DFT results

Compound & Symmetry & System & Method & Atomic volume [Å³ per atom] & lab value \\
\hline
HgCdSeTe & R3m & - & DFT-PBEsol & 31.4 & - \\
ordered Zr$_{0.25}$Ti$_{0.75}$Si & Pmc2$_1$ & Pmc21 ordered phase, 40% dissimilar pairs & DFT-r2SCAN & 15.5 & - \\
GaTlPAs & Pmm2 & - & DFT-PBEsol & 24.7 & - \\
L10 CuAu & P4/mmm & +0.5% (001) biaxial strain & DFT-r2SCAN & 14.6 & unstrained CuAu (P4/mmm): volume 14.39 Å³/atom (diffraction) \\
TaBiPbSrO$_6$ & Amm2 & Amm2 ordered phase, 100% dissimilar pairs & SevenNet-0 (machine-learned potential) & 17.6 & - \\
InH$_2$F & P4/mmm & -0.5% (001) biaxial strain & PET-MAD-S 1.6 (machine-learned potential) & 14.9 & - \\
WS3 & P4/mbm & - & DFT-PBEsol & 31.5 & - \\
Sc2AuAlGe2 & Pmm2 & - & vdW-DF & 19.4 & - \\
YGa4AlN6 & P3m1 & - & DFT-PBE & 12.6 & - \\
NiCdCl$_4$ & C2/m & -2.4% [010] uniaxial strain & DFT (LDA) & 19.9 & - \\
silver(I) sulfide & Cmcm & -1.2% (100) biaxial strain & DFT-PBE & 20.7 & unstrained Ag2S (P21/c): volume 18.90 Å³/atom (diffraction) \\
silicon dioxide & P6$_2$22 & - & non-SCC DFTB (tight binding) & 13.0 & volume 13.23 Å³/atom (diffraction) \\
Al$_{10}$WNb & R$\bar{3}$ & -2% [0001] uniaxial strain & PET-OMat-S (machine-learned potential) & 15.8 & - \\
Cd4SSe2Te & Pm & - & PET-OMat-S+D3(BJ) (machine-learned potential) & 29.2 & - \\
cubic La2MnSnO6 & Fm-3m & at 10 GPa & PET-OMat-S (machine-learned potential) & 12.8 & - \\
AlGa$_2$P$_3$ & P3m1 & - & r2SCAN+D3(BJ) & 20.1 & - \\
MnCoC2O6 & R-3 & - & DFT-PBEsol & 9.5 & - \\
tungsten disulphide & P6$_3$/mmc & - & PBE+D3(BJ) & 17.4 & volume 17.68 Å³/atom (diffraction) \\
Co$_2$NiMn & P4mm & - & MEAM (force field) & 11.3 & - \\
caesium hexafluorosilicate & Fm$\bar{3}$m & - & DFT (LDA) & 17.2 & volume 19.52 Å³/atom (diffraction) \\
selenium & P3$_1$21 & - & PBE+D3(BJ) & 24.4 & volume 27.10 Å³/atom (diffraction) \\
Ti3CoPd2Ge3 & Amm2 & -1% uniaxial strain along [001] & PET-MAD-S 1.6 (machine-learned potential) & 14.8 & - \\
B2NP & P-6m2 & - & rev-vdW-DF2 & 12.2 & - \\
ZrHfCN & P2$_1$/m & - & PW91 & 12.5 & - \\